1. Sn2SSe3 [Pm]: PBE0@PBE computed band gap 1.8 eV
2. ordered BiBr2.5Cl0.5, isolated sheet: LAK computed band gap 3.5 eV
3. β-AlGaO3(100), t_film = 5.9 Å: GGA-PBE computed band gap 3.2 eV [lab value: AlGaO3 (alloy, R-3c): band gap 6.45 eV (film, XPS energy-loss onset)]
4. ZrSiC2 [P63mc]: GGA-PBEsol computed band gap 0.8 eV
5. BiSbSeTe2 [P2/m], sheet, 2 layers: HSE06 hybrid DFT computed band gap 0.8 eV
6. rock-salt AgCl [Fm-3m]: TPSS computed band gap 1.1 eV [lab value: band gap 3.2 eV (298 K)]
7. WSe2 (tungsten(IV) selenide), isolated sheet: WC computed band gap 1.7 eV
8. AlN [Fm-3m], (001) surface, 10.1 Å film: GGA-PBEsol computed band gap 3.4 eV [lab value: bulk AlN (hexagonal, P63mc): band gap 6.28 eV (0 K)]
9. orthorhombic copper germanium selenide(100) [Imm2], t_film = 4.0 Å: GGA-PBE computed band gap 0.6 eV [lab value: bulk Cu2GeSe3 (Imm2): band gap 0.8 eV (thermal gap)]
10. HfWO4(101) [P4/mmm], t_film = 5.7 Å: GGA-PBEsol computed band gap 0.0 eV
11. CdI2-type hafnium(IV) selenide, isolated sheet, 4-layer stack: LDA+SOC computed band gap 0.2 eV [lab value: bulk HfSe2 (CdI2-type layered hexagonal, P-3m1): band gap 1.22 eV (single crystal, 300 K, optical absorption)]
12. 2H-zinc(II) sulfide(10-10), t_film = 13.1 Å: HSE06@PBE computed band gap 3.4 eV [lab value: bulk ZnS (2H, P63mc): band gap 3.91 eV (2 K, gap at Gamma)]
13. TiCo3Al2 [Pmma]: GGA-PBE computed band gap 0.0 eV
14. AlGa2Nb3N8 [Pm]: DFT-LDA computed band gap 1.5 eV
15. Sn3Se4S2 [P-1]: HSE06@PBE computed band gap 1.5 eV
16. Hf2ZrC3 [C2/m]: LAK computed band gap 0.0 eV
17. YTaBr7Cl [P1]: r2SCAN meta-GGA computed band gap 1.7 eV
18. B4SbAs3 [P-43m]: GLLB-SC computed band gap 1.5 eV
19. HfZr2Se6 [R-3]: PBE+D3(BJ) (remark: doubtful: the gap is so narrow that the bands may be crossed or inverted) computed band gap 0.1 eV
20. WC-type molybdenum mononitride(11-20), t_film = 8.5 Å: GGA-PBE computed band gap 0.0 eV [lab value: bulk MoN (hexagonal, ordered, P63mc): band gap 0 eV (a metal, no gap)]
21. RbCuTiP2 [P-4m2]: rev-vdW-DF2+U computed band gap 0.9 eV
22. Ti2AlC MAX phase [P63/mmc], (11-20) surface, 6.1 Å film: r2SCAN meta-GGA computed band gap 0.0 eV [lab value: bulk Ti2AlC (MAX phase, P63/mmc): band gap 0 eV (a metal, no gap)]
23. orthorhombic disilver selenide(001), t_film = 7.7 Å: GGA-PBEsol computed band gap 0.5 eV [lab value: bulk Ag2Se (P212121): band gap 0.08 eV (293 K)]
24. AgCuNiSn(100) [Pmn21], t_film = 4.5 Å: DFT-LDA computed band gap 0.0 eV